| compound | space group | case | functional | remark | result | expt. |
|---|---|---|---|---|---|---|
| InAlO<sub>3</sub> | R-3c | on the lattice of LaAlO3 | DFT-LDA | - | calculated band gap 1.36 eV | - |
| Ag12Sn3Sb | Pmm2 | -1.5% uniaxial strain along [100] | DFT (r2SCAN) | - | lattice constant a 4.728 Å; lattice constant b 6.110 Å; lattice constant c 10.48 Å; density 9.720 g/cm³; mean distance to the nearest neighbour 2.931 Å; shortest distance from Ag to its first shell of neighbours 2.913 Å | - |
| TiSiO<sub>4</sub> | C2 | - | DFT (PBE) | - | lattice constant a 5.627 Å; lattice constant b 9.745 Å; lattice constant c 9.139 Å; density 1.855 g/cm³; mean distance to the nearest neighbour 1.674 Å; β of the conventional cell 90.01 ° | - |
| ZrNiSi<sub>2</sub> | Pmn2<sub>1</sub> | - | DFT (PBE) | - | lattice constant a 3.877 Å; lattice constant b 5.720 Å; lattice constant c 5.228 Å; density 5.904 g/cm³; mean distance to the nearest neighbour 2.466 Å; shortest distance from Ni to its first shell of neighbours 2.365 Å | - |
| FeSb3 | Im-3 | - | DFT (PBE) | - | lowest optical phonon at the zone centre (negative if imaginary) 66.94 cm⁻¹ | - |
| Cd<sub>3</sub>STe<sub>2</sub> | Cm | +1.2% biaxial strain in the (001) plane | PET-OMAD-S (machine-learned potential) | - | energy relative to the unstrained cell 1.892 meV/atom; mean in-plane stress, positive in tension 0.825 GPa | - |
| CuNbO<sub>3</sub> | R-3c | - | DFT (PBEsol) | - | bulk modulus 229 GPa | - |
| LaYO<sub>3</sub> | P3m1 | -1.5% biaxial strain in the (10-10) plane | DFT-LDA | - | calculated band gap 3.92 eV | - |
| La<sub>2</sub>RuAlO<sub>6</sub> | P4/mmm | at 4 GPa | AM05 | - | density of states within about 0.2 eV of the Fermi level 0.276 states/eV per atom | - |
| rock-salt TiN | Fm-3m | +1.5% uniaxial strain along [111], other dimensions held | MEAM (force field) | without LO-TO splitting | top optical phonon 467 cm⁻¹ | - |
| ZrTi<sub>3</sub>O<sub>8</sub> | P2/m | +1.5% biaxial strain in the (100) plane | DFT (PBEsol) | - | calculated band gap 1.80 eV | - |
| Zr<sub>3</sub>Si<sub>3</sub>N<sub>8</sub> | C2 | - | GLLB-SC | - | mean electron mass 0.74 electron masses | - |
| Hf<sub>4</sub>SiC | Imma | - | PET-OMAD-S (machine-learned potential) | - | lowest optical phonon at the zone centre (negative if imaginary) 71.58 cm⁻¹ | - |
| ZrO2 | P42/nmc | -1.2% uniaxial strain along [001] | DFT (PBEsol) | - | mean transverse strain 0.136 % | - |
| Sr<sub>2</sub>Zr<sub>2</sub>Ni<sub>3</sub>O<sub>8</sub> | I4/mmm | - | DFT (PBEsol) | - | volume 12.5 Å³ per atom | - |
| In<sub>2</sub>Ga<sub>3</sub>As<sub>5</sub> | I-4m2 | +2.25% uniaxial strain along [110] | DFT (PBEsol) | - | lowest optical phonon at the zone centre (negative if imaginary) 45.09 cm⁻¹ | - |
| Mg<sub>2</sub>TiSiO<sub>6</sub> | Cm | - | AM05 | - | volume 11.0 Å³ per atom | - |
| SrBaTi<sub>2</sub>O<sub>6</sub> | Fm-3m | - | hybrid DFT (HSE06) | - | calculated smallest direct gap 3.215 eV | SrBaTi2O6 (alloy, Pm-3m): smallest direct gap 3.96 eV (film, optical transmittance) |
| LaPb<sub>2</sub>NbO<sub>6</sub> | Amm2 | - | DFT (PBEsol) | doubtful: it includes the strain energy of another functional's geometry | energy of formation -2.24 eV per atom | - |
| SnGe<sub>3</sub> | R3m | - | DFT (PBE) | - | density of states within about 0.2 eV of the Fermi level 0.079 states/eV per atom | - |
| HfZrN<sub>2</sub> | P4/mmm | - | r²SCAN+rVV10 | - | energy of formation -2.07 eV per atom | - |
| GeSb<sub>2</sub>Se<sub>4</sub> | I-4m2 | at 1.5 GPa | DFT (PBEsol) | - | lattice constant a 5.606 Å; lattice constant c 11.03 Å; density 6.054 g/cm³; mean distance to the nearest neighbour 2.765 Å; shortest distance from Ge to its first shell of neighbours 2.713 Å; longest distance from Ge to its first shell of neighbours 2.804 Å | - |
| AuBiSe<sub>2</sub> | P3m1 | - | DFT (r2SCAN) | - | density of states within about 0.2 eV of the Fermi level 0.238 states/eV per atom; mean Fermi velocity 4.335 10⁵ m/s | - |
| YScLa<sub>2</sub>O<sub>6</sub> | P-3m1 | - | DFT (PBE) | - | density 5.101 g/cm³; mean distance to the nearest neighbour 2.306 Å; lattice constant a 3.808 Å; lattice constant c 13.16 Å; mean distance from the La site to its 5 nearest neighbours 2.296 Å | - |